Simulation summary

compound; space group; case; expt.; theory; remark; volume [Å³/atom]
trigonal TiMo₃Se₂Te₆; P3m1, No. 156; -2% uniaxial strain along [1-100]; -; rVV10; -; 25
cubic HfIrCu₄; F4̄3m, No. 216; -; -; r²SCAN; -; 13
orthorhombic HfSnO₄; Cmmm, No. 65; at 5 GPa; -; sX-LDA; -; 11
monoclinic ordered Cd₀.₇₅Zn₀.₂₅S₀.₇₅Te₀.₂₅; Pm, No. 6; -; -; Stillinger-Weber (force field); -; 26
β-SrCN2; R-3m; -; volume 17.12 Å³/atom (293 K, diffraction); PET-OMat-S (machine-learned potential); -; 18
Li2CdSnSeSTe2; Cm; -; -; PET-MAD-S 1.6 (machine-learned potential); -; 28
tetragonal Au₃InBi₂; I4/mmm, No. 139; -; -; SevenNet-0 (machine-learned potential); -; 26
Ag2B2SeTe3; C2; +3% biaxial strain in the (001) plane; -; LDA; -; 22
rhombohedral Hf₂CS; R3̄m, No. 166; -; -; r²SCAN; -; 15
NiSi2; Fm-3m; -0.75% biaxial strain in the (110) plane; unstrained NiSi2 (Fm-3m): volume 13.17 Å³/atom (diffraction); HISS; -; 13
hexagonal SrAgSb; P6̄m2, No. 187; -; SrAgSb (P63/mmc): volume 27.93 Å³/atom (diffraction); LDA; -; 27
cubic perovskite cesium calcium bromide; -; +0.5% uniaxial strain along [001]; -; r²SCAN+D3(BJ); -; 37
triclinic LiAgIn₂Se₃S; P1, No. 1; -; -; HSE12s; -; 26
cubic MgHfCoGa; F4̄3m, No. 216; -; -; LDA; -; 15
stannite copper cadmium germanium selenide; I4̄2m, No. 121; -; -; LDA; -; 22
triclinic FrRuCl₂F₄; P1̄, No. 2; -; -; HSE; not the ground state; 25